First-principles data

Calculations on Al2 Ce1 Pd2 (space group Cmme, No. 67) with PBEsol yield a lattice parameter along the a axis of 5.994 Å, a lattice parameter b of 6.013 Å and a c lattice constant of 10.30 Å.

With r2SCAN, we obtain for Zr substituting for Hf (14-fold site) in Hf4NiGe4 (space group C2/m) (1 in 12) a lattice parameter along the a axis of 9.882 Å, a lattice parameter b of 3.755 Å, a c lattice constant of 8.855 Å, an average distance from the impurity site to the 14 nearest atoms of 3.065 Å and a volumetric strain based on volume per atom of 0.286 %.

With PBEsol, we obtain for TaO2F (space group Ima2) a lattice parameter along the a axis of 5.614 Å, a lattice parameter b of 5.637 Å and a c lattice constant of 7.681 Å.

With r2SCAN, we obtain for O substituting for N (site 2 of 4) in Ga7N4P3 (space group Cm) (1 in 12) a lattice parameter along the a axis of 6.054 Å, a lattice parameter b of 3.494 Å, a c lattice constant of 20.07 Å, an average distance from the impurity site to the 4 nearest atoms of 2.146 Å and a volumetric strain based on volume per atom of 1.291 %.

With r2SCAN, we obtain for intermetallic V$_5$Ru$_3$ (space group Cmmm, No. 65) a lattice parameter along the a axis of 5.962 Å, a lattice parameter b of 8.440 Å, a c lattice constant of 4.216 Å, a calculated density of 8.733 g/cc, an average nearest-neighbour interatomic distance of 2.572 Å and an average distance d$_{avg}$ from V to the 8 nearest atoms of 2.581 Å.

Calculations on the point defect $\mathrm{Ge_{Ga}}$ in intermetallic Mn$_2$RhGa (space group F$\bar{4}$3m, No. 216) (on 1 of 8 sublattice sites) with PBEsol (remark: not the ground state; doubtful) yield a lattice parameter along the a axis of 5.847 Å, an average distance from the impurity site to the 8 nearest atoms of 2.517 Å and a volumetric strain based on volume per atom of -5.378 %.

Calculations on a sheet of tantalum molybdenum rhenium selenide (TaMoReSe$_6$) with HSE06 yield a lattice parameter along the a axis of 3.310 Å, a lattice parameter b of 17.15 Å and a thickness excluding van der Waals radii of 3.359 Å.

Calculations on the point defect $\mathrm{Mo_{Co}}$ in B20 CoSi (on 1 of 16 sublattice sites) with r2SCAN yield a lattice parameter along the a axis of 4.427 Å, an average distance from the impurity site to the 13 nearest atoms of 2.597 Å and a volumetric strain based on volume per atom of 3.014 %.

With r2SCAN, we obtain for the point defect $\mathrm{Te_{S}}$ in MgSO$_4$ (space group I$\bar{4}$, No. 82) (on 1 of 4 sublattice sites) a lattice parameter along the a axis of 5.302 Å, a c lattice constant of 7.751 Å, an average distance from the impurity site to the 4 nearest atoms of 1.807 Å and a volumetric strain based on volume per atom of 6.925 %.

Calculations on the point defect $\mathrm{Y_{Zr}}$ in zirconium ruthenium iodide (ZrRuI$_6$) (space group P31m, No. 157) (on 1 of 6 sublattice sites) with r²SCAN+D3(BJ) yield a lattice parameter along the a axis of 7.191 Å, a c lattice constant of 6.561 Å, an average distance from the impurity site to the 7 nearest atoms of 3.054 Å and a volumetric strain based on volume per atom of 0.849 %.

Calculations on IrInO4 (space group P21/c) with r2SCAN yield a lattice parameter along the a axis of 5.724 Å, a lattice parameter b of 4.712 Å, a c lattice constant of 5.557 Å, a calculated density of 8.675 g/cc, an average nearest-neighbour interatomic distance of 1.975 Å and a lattice angle β of the conventional cell of 108.6 degrees.

Calculations on intermetallic Ta$_2$CrRu (space group Fm$\bar{3}$m, No. 225) with r2SCAN yield a lattice parameter along the a axis of 6.236 Å.

Calculations on the point defect $\mathrm{Gd_{Ti}}$ in anatase TiO$_2$ (space group I4$_1$/amd, No. 141) (on 1 of 10 sublattice sites) with PBEsol yield a lattice parameter along the a axis of 3.812 Å, a c lattice constant of 9.809 Å, an average distance from the impurity site to the 6 nearest atoms of 2.197 Å and a volumetric strain based on volume per atom of 4.983 %.

With r2SCAN, we obtain for intermetallic Sc$_3$Pd$_{12}$In (space group P4/mmm, No. 123) a lattice parameter along the a axis of 3.980 Å and a c lattice constant of 15.93 Å.

With r2SCAN, we obtain for CaCoS$_2$O$_8$ (space group C2/m, No. 12) a lattice parameter along the a axis of 7.988 Å, a lattice parameter b of 5.238 Å and a c lattice constant of 7.071 Å.

Calculations on thallium tin bromide (TlSn$_2$Br$_5$) (space group Fmmm, No. 69) with PBEsol yield a lattice parameter along the a axis of 11.54 Å, a lattice parameter b of 11.54 Å and a c lattice constant of 14.23 Å.

Calculations on Ni5Cu7 (space group C2/m) with r2SCAN yield a lattice parameter along the a axis of 10.57 Å, a lattice parameter b of 3.533 Å and a c lattice constant of 7.872 Å.

With r2SCAN, we obtain for Ga$_5$AlP$_4$As$_2$ (space group Pm, No. 6) a lattice parameter along the a axis of 6.771 Å, a lattice parameter b of 3.908 Å and a c lattice constant of 9.565 Å.

Calculations on a (001) film of intermetallic Cu$_2$Al (~8 Å slab cut parallel to the {0001} planes of the hexagonal parent structure) with PBEsol yield a lattice parameter along the a axis of 4.416 Å, a lattice parameter b of 7.874 Å, an average nearest-neighbour interatomic distance of 2.539 Å and a thickness excluding van der Waals radii of 6.645 Å.

Calculations on intermetallic Zn$_2$Al$_3$ (space group P$\bar{3}$m1, No. 164) with r2SCAN yield a lattice parameter along the a axis of 2.793 Å, a c lattice constant of 11.44 Å, a calculated density of 4.550 g/cc, an average nearest-neighbour interatomic distance of 2.784 Å and a separation of the closest pair of atoms of 2.778 Å.

In the lab, CrFeAs (P-62m) shows a = 6.096, c = 3.651 Å. With PBEsol, we obtain for CrFeAs (space group P-62m) (remark: not the ground state) a lattice parameter along the a axis of 5.915 Å and a c lattice constant of 3.624 Å.

With r²SCAN+D3(BJ), we obtain for the point defect $\mathrm{Hg_{Al}}$ in gold aluminum sulfide (AuAlS$_2$) (space group Ibam, No. 72) (on 1 of 8 sublattice sites) a lattice parameter along the a axis of 6.387 Å, a lattice parameter b of 8.894 Å, a c lattice constant of 5.991 Å, an average distance from the impurity site to the 4 nearest atoms of 2.553 Å and a volumetric strain based on volume per atom of 0.190 %.

With r2SCAN, we obtain for the point defect $\mathrm{Fe_{P}}$ in Cu$_3$PS$_4$ (space group Pmn2$_1$, No. 31) (on 1 of 4 sublattice sites) a lattice parameter along the a axis of 7.250 Å, a lattice parameter b of 6.279 Å, a c lattice constant of 6.066 Å, an average distance from the impurity site to the 4 nearest atoms of 2.210 Å and a volumetric strain based on volume per atom of 0.879 %.

With r²SCAN+rVV10, we obtain for ordered Sn$_{0.25}$Ge$_{0.75}$Se$_{0.875}$Te$_{0.125}$ (space group Cm, No. 8) a lattice parameter along the a axis of 9.287 Å, a lattice parameter b of 7.821 Å and a c lattice constant of 12.01 Å.